First-principles data

CoPt3Ni2Si3 (No. 156)
functional: vdW-DF-C09
density of states within about 0.2 eV of the Fermi energy: 0.881 states/eV per atom
spin polarization near EF: -62.87 %
largest local magnetic moment (spin contribution): 1.795 μ_B

NbC (No. 187), lattice fixed to that of NbN
functional: rSCAN
density of states within about 0.2 eV of the Fermi energy: 0.690 states/eV per atom
Fermi velocity averaged over the Fermi surface: 4.223 10⁵ m/s

LiAgCl2 (P4/mmm)
functional: PBEsol
volume: 19.1 Å3/atom

hexagonal K3Bi (No. 194)
functional: PBE
remark: without LO-TO splitting
highest Γ-point phonon frequency: 123 cm⁻¹

zinc-blende GaP (F-43m)
functional: AM05
volume: 20.3 Å3/atom
experiment: volume = 20.24 Å³/atom (diffraction)

PdFe2Co (P3m1), on the lattice of MnFe2Co
functional: PBEsol
remark: doubtful
density of states within about 0.2 eV of the Fermi energy: 1.208 states/eV per atom
Fermi velocity averaged over the Fermi surface: 2.928 10⁵ m/s
spin polarization near EF: 14.30 %
largest local magnetic moment (spin contribution): 1.106 μ_B
orientationally averaged unscreened plasma frequency: 6.089 eV
ħω_p,ab: 6.683 eV

h-WO3 (No. 191), [0001] axis strained uniaxially by +0.8%
functional: HSE06@PBE
calculated band gap: 2.19 eV
experiment: WO3 (hexagonal, P6/mmm): band gap = 2.74 eV (nanostructure, UV-vis diffuse reflectance)

Ni3Pt (Fm-3m)
functional: revPBE
net spin moment: 0.53 μ_B/atom
experiment: Ni0.75Pt0.25 (alloy): saturation moment per atom = 0.44 μB

InGa3Se4 (No. 8), +1.6% biaxial strain in (100), no Poisson relaxation
functional: optB88-vdW
conduction-band effective mass: 0.08 m_e

Ir3NiO6 (No. 65)
functional: PBE+U
volume: 11.5 Å3/atom

Hf3TiS8, sheet, +1% biaxial strain in its plane
functional: MACE-MPA-0+D3(BJ) (machine-learned potential)
E_strain: 2.428 meV atom⁻¹
mean in-plane stress (σxx + σyy)/2 (negative in compression): 1.036 N/m

Ag5PS4Cl2 (Amm2)
functional: r²SCAN
a: 7.408 Å
unit-cell edge length b: 11.21 Å
c lattice constant: 6.205 Å
crystal density: 4.958 g/cm^3
mean distance to the closest neighbouring atom: 2.337 Å
experiment: a = 7.44, b = 11.17, c = 6.3 Å (single crystal, 296 K, single-crystal X-ray diffraction, on the paper's own axes)

Ga5P4As (R3m), +3% shear strain between [0001] and [1-100]
functional: PBE
calculated lowest direct bandgap: 1.064 eV
experiment: GaP0.8As0.2 (alloy, F-43m): smallest direct gap = 2.44 eV (polycrystal, 1e+17 carriers per cm³, 300 K, electroreflectance)

Ce2SnO6 (P-3m1)
functional: PBE
conduction-band effective mass: 2.34 m_e

RuCoSi2 (P4/mmm)
functional: PBE
E_f: -0.50 eV per atom

Ta3NbCN3 (No. 8), under an applied pressure of 12 GPa
functional: LDA
density of states within about 0.2 eV of the Fermi energy: 0.316 states/eV per atom